PET-MAD-S 1.6 (machine-learned potential) predicts that TiIrRhAl (space group I$\bar{4}$m2) has a bulk modulus of 200 GPa. r²SCAN gives LiSc$_2$CSn (space group P4/mmm) a volume of 17.5 Å³ per atom. evGW@r2SCAN predicts that ordered Mg$_{0.5}$Zn$_{0.5}$O (space group I$\bar{4}$2d) has a calculated smallest direct gap of 5.097 eV. Experiment gives Mg0.5Zn0.5O (alloy, P63mc) a band gap of 4.5 eV (film). HSE06 gives HgBe$_3$S$_3$Te (space group P3m1) (remark: doubtful: it includes the strain energy of another functional's geometry) a formation energy of -0.61 eV per atom. HSE06 predicts that TiVO$_4$ (space group I$\bar{4}$m2) (ε$_{biax}$ = +1.5% in the (001) plane) has a magnetic moment of 0.17 μB per atom. r²SCAN gives ordered Ba$_{0.5}$Sr$_{0.5}$Ge$_2$ (space group P2/m) a volume of 26.6 Å³ per atom. r²SCAN gives Gd$_2$Ni$_2$In (space group P4/mbm) an elastic constant C13 of 68.95 GPa, an elastic constant C33 of 108.7 GPa, an elastic constant C44 of 44.89 GPa, a largest spin moment on one atom of 7.130 μB, a Poisson's ratio (Hill average) of 0.317 and a longitudinal speed of sound in a polycrystal of 3.816 km/s. SCAN predicts that FePt (space group Pm$\bar{3}$m) (remark: not the ground state) has a magnetic moment of 1.81 μB per atom. In experiments on FePt (L1_0, P4/mmm), the saturation moment per atom is 1.7 μB (approximate value, magnetometry). r²SCAN predicts that Sr2Zn3Ga4Si (space group P-4m2) (-0.8% biaxial strain in the (001) plane) (remark: doubtful) has a density of states within about 0.2 eV of the Fermi level of 0.310 states/eV per atom and an energy relative to the unstrained cell of 1.132 meV/atom. HSE06+D3(BJ) gives CS$_2$ (space group P4$_2$/mnm) (pressurized to 1.5 GPa) a calculated band gap of 3.25 eV. rev-vdW-DF2 gives 4H-SnS$_2$ (space group P6$_3$mc) (+2% [11$\bar{2}$0] uniaxial strain, lateral dimensions fixed) a median energy of the optical transitions of 4.757 eV, an energy relative to the unstrained cell of 3.135 meV/atom and a uniaxial stress, positive in tension of 2.243 GPa. HSE06 gives YNiCu (space group Pmma) (ε$_{biax}$ = -1% in the (100) plane) a density of states within about 0.2 eV of the Fermi level of 0.457 states/eV per atom, an energy relative to the unstrained cell of 1.000 meV/atom and a mean in-plane stress, positive in tension of -0.984 GPa.